Computed values

[PBE] Na2TaNbO6 (space group R3), -3% biaxial strain in the (0001) plane: computed band gap = 3.0 eV
[PET-MAD-S 1.6 (machine-learned potential)] Pd2CuIn (space group P-6m2): cell volume per atom = 18 Å³/atom
[HSE06@PBE] beta-O7Si2Y2, +0.75% (100) biaxial strain: computed band gap = 6.7 eV
[PBE] CaPd2Si2 (space group I4/mmm): cell volume per atom = 18 Å³/atom
[r2SCAN] ordered Ge1.5Si1.5N4 (space group P31c), +2% (0001) biaxial strain (remark: doubtful): strain energy per atom = 11.87 meV atom⁻¹
[LDA] BInP2 (space group P-4m2): min. optical phonon freq. at Γ (imag. as negative) = 42.01 1/cm
[PBEsol+D3(BJ)] zinc-blende GaP (space group F-43m): hole effective mass m_h* harmonically averaged over directions = 0.209 m_e; vs measured: hole mass 0.5 m_e (mean value)
[r2SCAN] alpha-Ti (space group P6_3/mmc): cell volume per atom = 17 Å³/atom; vs measured: volume 17.66 Å³/atom (diffraction)
[PET-OMat-S (machine-learned potential)] Ga3Sb3N4As2 (space group Cm): E_f = 0.2 eV atom⁻¹
[PW91] Br2Li4Se2Sr (space group P4/mmm), -1.5% uniaxial deformation along [110]: computed minimum direct energy gap = 2.697 eV
[vdW-DF2] BiGaIn2O6 (space group R3): effective mass of electrons = 1.13 m_e
[rev-vdW-DF2] AsBGaP (space group R3m), +1.5% uniaxial deformation along [1-100]: computed minimum direct energy gap = 0.966 eV
[PBEsol] LuO4Ta (space group P-4m2) (remark: doubtful): effective mass of electrons = 0.63 m_e
[PET-MAD-S 1.6 (machine-learned potential)] AuCuSn2 (space group Imm2), +1.5% (100) biaxial strain: cell volume per atom = 21 Å³/atom
[PET-MAD-S 1.6 (machine-learned potential)] AlBrNNa (space group R3m), under an applied pressure of 1 GPa: cell volume per atom = 22 Å³/atom
[PBEsol] PtSSe, two-dimensional (2D) nanosheet, under an in-plane biaxial strain of +0.8%: strain energy per atom = 1.207 meV atom⁻¹, mean in-plane 2D stress (positive = tensile) = 0.782 N/m